Calculated properties

Experimentally, RbBr (Fm-3m) has a volume of 40.65 Å³/atom (diffraction). Calculations on rock-salt RbBr with PBE0 yield a volume of 42 Å³ per atom.
Experimentally, SnGeS3 (P21/c) has a volume of 24.47 Å³/atom (diffraction). Calculations on SnGeS3 in P21/c, #14 with vdW-DF3-opt2 yield a volume of 24 Å³ per atom.
In experiments on Fe3C (Pnma), the volume is 9.67 Å³/atom (120 K, diffraction). With r²SCAN0, we obtain for cementite (Fe3C) a volume of 11 Å³ per atom.
Calculations on spinel HgCr2S4 with revPBE+D3 (remark: D3 may have made this false) yield a volume of 19 Å³ per atom.
As measured, CaZrO3 (Pm-3m) has a volume of 12.99 Å³/atom (diffraction). Calculations on cubic CaZrO3 with revTPSS yield a volume of 14 Å³ per atom.
In experiments on KMnF3 (Pm-3m), the volume is 14.68 Å³/atom (240 K, diffraction). Calculations on cubic KMnF3 with vdW-DF2 yield a volume of 16 Å³ per atom.
Calculations on Ni2Mo3O8 in P63mc with r²SCAN+rVV10 yield a volume of 11 Å³ per atom.
Experiment gives AgCl (Fm-3m) a volume of 21.33 Å³/atom (diffraction). Calculations on rock-salt AgCl in Fm-3m, #225 with revTPSS yield a volume of 21 Å³ per atom.
As measured, Pd(IO3)2 (Pbca) has a volume of 14.76 Å³/atom (293 K, diffraction). Calculations on Pd(IO3)2 in Pbca, #61 with DFT-PBE yield a volume of 18 Å³ per atom.
As measured, Th3N4 (R-3m) has a volume of 16.94 Å³/atom (diffraction). Calculations on Th3N4 in R-3m with revPBE yield a volume of 17 Å³ per atom.
Experimentally, Th3Si2 (P4/mbm) has a volume of 25.50 Å³/atom (diffraction). Calculations on the thorium silicide Th3Si2 in P4/mbm, #127 with DFT (LDA) yield a volume of 24 Å³ per atom.
Experiment gives Tl3AsS4 (Pnma) a volume of 27.39 Å³/atom (diffraction). With RPBE, we obtain for fangite (Tl3AsS4) (remark: it relaxed far from the starting structure) a volume of 37 Å³ per atom.
In experiments on K2Mo2O7 (P-1), the volume is 15.79 Å³/atom (diffraction). Calculations on the potassium molybdenum oxide K2Mo2O7 in P-1, #2 with DFT (r2SCAN) yield a volume of 16 Å³ per atom.
Experimentally, ZrB12 (Fm-3m) has a volume of 7.82 Å³/atom (293 K, diffraction). Calculations on the zirconium boride ZrB12 in Fm-3m, #225 with BLYP yield a volume of 8 Å³ per atom.
In experiments on Mn3B4 (Immm), the volume is 8.24 Å³/atom (diffraction). Calculations on the manganese boride Mn3B4 in Immm, #71 with optB88-vdW yield a volume of 8 Å³ per atom.
Experiment gives NaSc(SeO3)2 (Pnma) a volume of 14.24 Å³/atom (298 K, diffraction). Calculations on NaSc(SeO3)2 in Pnma, #62 with r²SCAN+D3 yield a volume of 14 Å³ per atom.
When YbTe (Fm-3m) is measured, the volume is 32.31 Å³/atom (diffraction). With BEEF-vdW, we obtain for the ytterbium telluride YbTe in Fm-3m, #225 a volume of 33 Å³ per atom.
Experiment gives MgTe (P63mc) a volume of 33.00 Å³/atom (diffraction). With optB86b-vdW, we obtain for wurtzite MgTe a volume of 34 Å³ per atom.
Experiment gives TiNiSb (F-43m) a volume of 16.87 Å³/atom (diffraction). With optB88-vdW, we obtain for the titanium nickel antimonide TiNiSb in F-43m, #216 a volume of 18 Å³ per atom.
Experiment gives InNbO4 (P2/c) a volume of 11.96 Å³/atom (diffraction). Calculations on InNbO4 in P2/c with revPBE yield a volume of 13 Å³ per atom.
In experiments on TmAu (Pm-3m), the volume is 21.80 Å³/atom (diffraction). With r²SCAN+rVV10, we obtain for CsCl-type TmAu in Pm-3m a volume of 21 Å³ per atom.
In experiments on Li2Te (Fm-3m), the volume is 22.93 Å³/atom (diffraction). Calculations on antifluorite Li2Te with MACE-MPA-0 (a learned potential that was trained on PBE), at its own relaxed structure and not DFT's yield a volume of 23 Å³ per atom.
Experiment gives KBiSe2 (R-3m) a volume of 30.22 Å³/atom (298 K, diffraction). Calculations on the potassium bismuth selenide KBiSe2 in R-3m, #166 with HSE06+D3 yield a volume of 29 Å³ per atom.
In experiments on NdIr2 (Fd-3m), the volume is 18.33 Å³/atom (diffraction). Calculations on C15 NdIr2 with vdW-DF3-opt2 yield a volume of 19 Å³ per atom.